[DFT-PBEsol] Cs2PbGeCl6 (Fm-3m) (remark: doubtful): one-third of the trace of the high-frequency dielectric tensor = 5.018, zero-frequency electronic refractive index (directional average) = 2.240
[DFT-PBEsol] spinel ZnAl2Se4: one-third of the trace of the high-frequency dielectric tensor = 8.255, zero-frequency electronic refractive index (directional average) = 2.873, ne − no = 0.000
[DFT-PBE] LiAgBa2F6 (Fm-3m): one-third of the trace of the high-frequency dielectric tensor = 2.733, zero-frequency electronic refractive index (directional average) = 1.653, ne − no = 0.000
[DFT-PBEsol] monoclinic Ga3AlP2As2 (Pm) (remark: doubtful): one-third of the trace of the high-frequency dielectric tensor = 11.29
[DFT-PBE] rhombohedral LiSbTiSnO6 (R3): one-third of the trace of the high-frequency dielectric tensor = 6.712, zero-frequency electronic refractive index (directional average) = 2.591
[DFT-PBE] cubic AlN (F-43m): one-third of the trace of the high-frequency dielectric tensor = 4.618; vs lab value: electronic permittivity 4.2 (zinc blende)
[DFT-PBEsol] MgZnSi2O6 (C2/c): one-third of the trace of the high-frequency dielectric tensor = 3.046, zero-frequency electronic refractive index (directional average) = 1.745
[DFT-PBEsol] triclinic SnGe3S6Se2 (P1): one-third of the trace of the high-frequency dielectric tensor = 6.540, zero-frequency electronic refractive index (directional average) = 2.557
[DFT-PBE] orthorhombic MgZn3O4 (Amm2) (remark: doubtful): one-third of the trace of the high-frequency dielectric tensor = 4.149
[DFT-PBEsol] anatase HfO2 (I41/amd): one-third of the trace of the high-frequency dielectric tensor = 4.140, zero-frequency electronic refractive index (directional average) = 2.035, ne − no = -0.025; vs lab value: HfO2 (phase not stated): electronic permittivity 4 (from refractive index squared), refractive index 2.122 (at 589 nm)
[DFT-PBE] tetragonal HfZr2TiO8 (P-42m): one-third of the trace of the high-frequency dielectric tensor = 5.693
[DFT (r2SCAN)] rhombohedral LiCaMg3B3N6 (R-3m): one-third of the trace of the high-frequency dielectric tensor = 4.282, zero-frequency electronic refractive index (directional average) = 2.069, ne − no = 0.095
[DFT-PBEsol] matlockite-type BaFI (P4/nmm): one-third of the trace of the high-frequency dielectric tensor = 3.884, zero-frequency electronic refractive index (directional average) = 1.971, ne − no = -0.049
[DFT (r2SCAN)] tetragonal AlBP2 (P-4m2) (remark: doubtful): one-third of the trace of the high-frequency dielectric tensor = 8.991, zero-frequency electronic refractive index (directional average) = 2.998
[DFT-PBE] cubic Cs2KScH6 (Fm-3m): one-third of the trace of the high-frequency dielectric tensor = 3.210
[DFT-PBE] cubic TlCl (Fm-3m): one-third of the trace of the high-frequency dielectric tensor = 4.045, zero-frequency electronic refractive index (directional average) = 2.011, ne − no = 0.000; vs lab value: TlCl (Pm-3m): electronic permittivity 4.76 (293 K); TlCl (cubic, Pm-3m): refractive index 2.247 (at 589 nm)
[DFT-PBE] tetragonal KAgIn2Se4 (I-4) (remark: doubtful): one-third of the trace of the high-frequency dielectric tensor = 7.378, zero-frequency electronic refractive index (directional average) = 2.716
[DFT-PBE] HfZrO4 (I41/a): one-third of the trace of the high-frequency dielectric tensor = 5.256, zero-frequency electronic refractive index (directional average) = 2.292, ne − no = -0.138
[DFT-PBEsol] orthorhombic InGa2AlP4 (Amm2): one-third of the trace of the high-frequency dielectric tensor = 10.21, zero-frequency electronic refractive index (directional average) = 3.195
[DFT-PBE] monoclinic SnSi2O6 (C2): one-third of the trace of the high-frequency dielectric tensor = 2.753, zero-frequency electronic refractive index (directional average) = 1.659
[DFT-PBEsol] tetragonal HfTiO4 (I41/amd): one-third of the trace of the high-frequency dielectric tensor = 5.019
[DFT-PBEsol] I-AuBr (I41/amd): one-third of the trace of the high-frequency dielectric tensor = 5.751, zero-frequency electronic refractive index (directional average) = 2.398
[DFT-PBEsol] antiperovskite Na3OBr: one-third of the trace of the high-frequency dielectric tensor = 3.267, zero-frequency electronic refractive index (directional average) = 1.807, ne − no = 0.000
[DFT-PBEsol] monoclinic MgGeO2 (Pm): one-third of the trace of the high-frequency dielectric tensor = 4.744, zero-frequency electronic refractive index (directional average) = 2.178
[DFT-PBE] orthorhombic AlGa2P3 (Cmc21): one-third of the trace of the high-frequency dielectric tensor = 9.563, zero-frequency electronic refractive index (directional average) = 3.092
[DFT-PBE] cubic Si3GeC4 (P-43m): one-third of the trace of the high-frequency dielectric tensor = 7.338, zero-frequency electronic refractive index (directional average) = 2.709, ne − no = 0.000
[DFT (LDA)] Li2TaNbN4 (C2/m) (remark: doubtful): one-third of the trace of the high-frequency dielectric tensor = 11.06, zero-frequency electronic refractive index (directional average) = 3.326
[PBE+D3(BJ)] monoclinic BiSbBr6 (C2): one-third of the trace of the high-frequency dielectric tensor = 5.038, zero-frequency electronic refractive index (directional average) = 2.245
[DFT-PBE] half-Heusler TiCoAs (remark: doubtful): one-third of the trace of the high-frequency dielectric tensor = 19.47, zero-frequency electronic refractive index (directional average) = 4.413
[DFT-PBEsol] trigonal PbSiC2 (P3m1) (remark: doubtful): one-third of the trace of the high-frequency dielectric tensor = 10.64, zero-frequency electronic refractive index (directional average) = 3.263
[DFT-PBEsol] monoclinic Mg2CdZnO4 (C2/m): one-third of the trace of the high-frequency dielectric tensor = 4.369, zero-frequency electronic refractive index (directional average) = 2.090
[DFT-PBEsol] Sr2ZrTiO6 (Fm-3m): one-third of the trace of the high-frequency dielectric tensor = 5.347, zero-frequency electronic refractive index (directional average) = 2.312, ne − no = 0.000